DFT results

PET-OMAD-S+D3(BJ) (machine-learned potential) gives NaH4BO4 [P21/c, #14] (at 0.5 GPa) a volume of 8 Å³/atom. In the lab, NaH4BO4 (P21/c) at ambient pressure shows a volume of 8.88 Å³/atom (diffraction).
MACE-MPA-0+D3(BJ) (machine-learned potential) gives GeSi2O6 [C222, #21] (+3% (001) biaxial strain) a volume of 15 Å³/atom.
DFT-PBE gives Nb2HfPb3O9 [P4/mmm, #123] (at 10 GPa) a volume of 13 Å³/atom.
DFT-PBEsol predicts that hexagonal-diamond Ge [P63/mmc, #194] has a volume of 23 Å³/atom. In the lab, Ge (Fd-3m) shows a volume of 22.64 Å³/atom (298 K, diffraction).
SevenNet-l3i5 (machine-learned potential) gives NbLi6AsO8 [P2, #3] a volume of 9 Å³/atom.
DFT-PBEsol gives ordered CuIn0.5Ga0.5O2 [Imm2, #44] a volume of 12 Å³/atom.
DFT-PBEsol predicts that In2GaSb2Bi [Imm2, #44] has a volume of 34 Å³/atom.
DFT-PBE gives TiO2 [P3221, #154] a volume of 20 Å³/atom. When TiO2 (P42/mnm) is measured, the volume is 10.41 Å³/atom (diffraction).
PBE+D3(BJ) gives BiI [Pm-3m, #221] a volume of 32 Å³/atom. Experimentally, BiI (C2/m) has a volume of 39.78 Å³/atom (diffraction).
DFT (r2SCAN) gives SnPbO2 [R3m, #160] a volume of 18 Å³/atom.
DFT (LDA) predicts that CuCo [P-6m2, #187] has a volume of 10 Å³/atom.
PET-OMat-S+D3(BJ) (machine-learned potential) gives Cd2MgTe3 [P3m1, #156] (-1% (0001) biaxial strain) a volume of 34 Å³/atom.
PBEsol+D4 predicts that Te-I has a volume of 31 Å³/atom. Experimentally, Te (P3121) has a volume of 33.99 Å³/atom (diffraction).
DFT-PBE predicts that ordered W0.5Mo0.5 [Cmmm, #65] (-1% (100) biaxial strain) has a volume of 16 Å³/atom.
MACE-MPA-0 (machine-learned potential) predicts that Mo2WReO12 [I4mm, #107] has a volume of 14 Å³/atom.
PET-OMat-S (machine-learned potential) predicts that Pb2Si3C3Sn2 [R3m, #160] (at 8 GPa) has a volume of 17 Å³/atom.
PET-OMAD-S (machine-learned potential) gives Pd5Ag9 [P3m1, #156] a volume of 16 Å³/atom.
DFT (LDA) gives NiIrMn6N2 [P4/mmm, #123] a volume of 10 Å³/atom.
DFT (r2SCAN) predicts that CuCaSe2 [P4/mmm, #123] has a volume of 23 Å³/atom.
PET-OMat-S (machine-learned potential) predicts that B4NPSb2 [R3m, #160] has a volume of 14 Å³/atom.
rSCAN predicts that InSc2YN4 [Pmm2, #25] (-2% (001) biaxial strain) has a volume of 12 Å³/atom.
DFT (LDA) gives ordered SrHf0.5Ti0.5O3 [P4/mmm, #123] (at 6 GPa) a volume of 12 Å³/atom.
DFT (r2SCAN) predicts that InAl3O6 [Cm] (+1.6% biaxial strain in the (010) plane) has a volume of 11 Å³/atom.
DFT (r2SCAN) gives Pt3FeNi4 [I4/mmm, #139] a volume of 13 Å³/atom.